DFT results

- Cs2O [R-3m], (11-20) surface, 4.3 Å film: HSE06@PBE calculated bandgap 1.96 eV [expt.: Cs2O (R-3m): band gap 2.0 eV (n-type)]
- tetragonal In [I4/mmm]: WC+SOC calculated bandgap 0.00 eV [expt.: band gap 0 eV (a metal, no gap)]
- orthorhombic SnWO$_{5}$ [Pmc2$_{1}$]: HSE06@PBE calculated bandgap 2.35 eV
- tetragonal ordered Mg$_{0.75}$Zn$_{0.25}$O (100) surface [I4/mmm], t$_{film}$ = 8.5 Å: HSE06@PBE calculated bandgap 4.02 eV
- trigonal CaCd$_{2}$P$_{2}$ (11$\bar{2}$0) surface [P$\bar{3}$m1], t$_{film}$ = 6.4 Å: DFT-PBE calculated bandgap 0.48 eV [expt.: bulk CaCd2P2 (P-3m1): band gap 1.58 eV (powder, photoluminescence)]
- tetragonal NaNbO3 [P4/mbm]: DFT-PBEsol calculated bandgap 1.65 eV [expt.: NaNbO3 (perovskite, Pbcm): band gap 3.3 eV]
- InGa$_{5}$S$_{6}$, two-dimensional structure: HSE06@PBE calculated bandgap 3.26 eV
- monoclinic Bi$_{3}$SbS$_{2}$TeSe$_{3}$ [Cm], two-dimensional structure, layer count 2: HSE06@PBE calculated bandgap 0.72 eV
- monoclinic ZrSn$_{2}$S$_{3}$Se$_{3}$ [Cm], two-dimensional structure, thickness 1 layer: DFT (LDA) calculated bandgap 0.31 eV
- PbAlGaO4 [Cc]: PBE0@PBE calculated bandgap 5.75 eV
- Li$_{2}$AgCd, slab model of the (110) surface, with a thickness of about 9 Å: DFT-PBE calculated bandgap 0.00 eV
- monoclinic Au$_{2}$SbAsO$_{8}$ [C2]: HSE06@PBE calculated bandgap 3.54 eV
- hexagonal WAsBr [P6$_{3}$mc], two-dimensional structure, thickness 1 layer: PBE0@PBE calculated bandgap 2.09 eV
- Al2NP [P3m1], (11-20) surface, 3.5 Å film: DFT (LDA) calculated bandgap 2.64 eV
- LaNi2SnSi [I4mm], (100) surface, 6.4 Å film: DFT-PBEsol calculated bandgap 0.00 eV
- orthorhombic FeCo$_{2}$NiB$_{2}$ [Fmm2]: BLYP calculated bandgap 0.00 eV
- monoclinic Al$_{2}$Ga$_{4}$Se$_{3}$S$_{3}$ [Cm]: r2SCAN+rVV10 calculated bandgap 1.70 eV
- MoTe4Br [P-1], sheet, 2 layers: HSE06@PBE calculated bandgap 1.40 eV
- orthorhombic RbAlHf$_{2}$SO$_{5}$ [Pmmm]: DFT-PBE calculated bandgap 1.92 eV
- tetragonal Hf$_{4}$N$_{3}$ (100) surface [I4/mmm], t$_{film}$ = 11.3 Å: DFT-PBE calculated bandgap 0.00 eV
- tetragonal SeS (001) surface [P4/mmm], t$_{film}$ = 16.5 Å: DFT (LDA) calculated bandgap 0.00 eV
- rock-salt RbBr [Fm-3m], (110) surface, 14.9 Å film: PBE0@PBE calculated bandgap 5.62 eV [expt.: bulk RbBr (Fm-3m): band gap 7.2 eV]
- rhombohedral TaV$_{2}$B$_{6}$ [R$\bar{3}$m]: DFT-PBEsol calculated bandgap 0.00 eV
- monoclinic ordered MoS$_{1.5}$Se$_{0.5}$ [Pm]: r2SCAN+D3(BJ) calculated bandgap 0.94 eV [expt.: MoS1.5Se0.5 (alloy, P63/mmc): optical gap 1.79 eV (1 layer, photoluminescence)]
- trigonal ordered Mg$_{0.25}$Cd$_{0.25}$Zn$_{0.5}$S (11$\bar{2}$0) surface [P3m1], t$_{film}$ = 9.8 Å: DFT-HSE06 calculated bandgap 3.57 eV
- tetragonal Hf$_{2}$Ag (001) surface [I4/mmm], t$_{film}$ = 11.8 Å: DFT-PBE calculated bandgap 0.00 eV
- Tl2TiF6 [P-3m1], (11-20) surface, 8.8 Å film: DFT-PBEsol calculated bandgap 3.67 eV
- orthorhombic CaF$_{2}$ (010) surface [Pnma], t$_{film}$ = 8.9 Å: HSE06@PBE calculated bandgap 8.54 eV [expt.: bulk CaF2 (Fm-3m): band gap 12.1 eV]
- tetragonal La$_{2}$Zn [I4/mcm]: WC calculated bandgap 0.00 eV
- spinel ZnIn$_{2}$O$_{4}$ [Fd$\bar{3}$m]: HSE06@PBE calculated bandgap 2.87 eV
- tetragonal ordered Cd$_{0.8}$Hg$_{0.2}$Te (100) surface [I$\bar{4}$], t$_{film}$ = 15.4 Å: DFT-PBEsol calculated bandgap 0.75 eV [expt.: bulk Cd0.8Hg0.2Te (alloy, F-43m): band gap 1.05 eV (300 K, optical transmission)]
- monoclinic YSc$_{3}$AlN$_{5}$ [Cm]: DFT-PBEsol calculated bandgap 0.27 eV